Calculated properties

LaYSc2O6 [P-3m1, No. 164] by mBJ → calculated lowest direct band-gap energy E_dir 4.531 eV
GaAlO3 [Cm, No. 8], biaxial ε∥ = -2%, (010) plane by HSE06@PBE → calculated lowest direct band-gap energy E_dir 5.060 eV [experiment: GaAlO3 (alloy, R-3c): band gap = 6.45 eV (film, XPS energy-loss onset)]
KBiZr2O6 [Pmm2, No. 25] by PBE0@PBE → calculated lowest direct band-gap energy E_dir 5.541 eV
cubic CsSnCl3 [Pm-3m] by r²SCAN+SOC → calculated lowest direct band-gap energy E_dir 0.687 eV [experiment: band gap = 2.83 eV (cubic perovskite, powder, 300 K, UV-visible diffuse reflectance)]